DFT results

Calculations on CrSi2-type VGe$_{2}$ with DFT-PBEsol yield a mean atomic volume of 14.2 Å^3/atom.

Calculations on anti-CdCl2-type Cs$_{2}$O (-2.25% biaxial strain in the (0001) plane, other dimensions held) with DFT-PBEsol (remark: without LO-TO splitting) yield a highest-frequency Γ mode without LO–TO splitting of 302 cm⁻¹.

With MS2, we obtain for ScInO3 (space group R32) (+2% biaxial strain in the (0001) plane) a harmonic mean of the directional hole effective masses of 2.346 m_0.

Calculations on Ag3 Al8 Cu1 (space group C222) with DFT-r2SCAN yield a mean atomic volume of 16.6 Å^3/atom.

With PBE+D3(BJ), we obtain for ordered Zr$_{0.5}$Hf$_{0.5}$S$_{2}$ (space group P$\bar{6}$m2) a mean atomic volume of 21.5 Å^3/atom.

Calculations on Mo2SeTe3 (space group P3m1) with GW (G₀W₀@PBE) yield a theoretical band gap of 0.98 eV.

With DFT-r2SCAN, we obtain for LaNbO4 (space group P-4m2) a mean atomic volume of 12.6 Å^3/atom. Experiment gives LaNbO4 (C2/c) a volume of 13.85 Å³/atom (diffraction).

With PET-OMat-S (machine-learned potential), we obtain for C2 Cu1 Zn7 (space group P4/mmm) a mean atomic volume of 14.3 Å^3/atom.

Calculations on Al1 Bi1 La1 O6 Sc1 (space group P4/n) with DFT-PBE (remark: doubtful: it includes the strain energy of another functional's geometry) yield a ΔE relative to the I$\bar{4}$ configuration of 2.843 meV per atom.

Calculations on Si8 Ti3 V1 (space group C222) with SCAN yield a theoretical band gap of 0.00 eV.

Calculations on a nanosheet of ordered WS$_{1.5}$Se$_{0.5}$ (+1% uniaxial strain in its plane, at right angles to a shortest lattice vector, other dimensions held) with GFN1-xTB (tight binding) yield a theoretical direct band gap of 2.056 eV.

With DFT-PBE, we obtain for Al3 B2 In1 N6 (space group P3m1) a mean atomic volume of 9.9 Å^3/atom.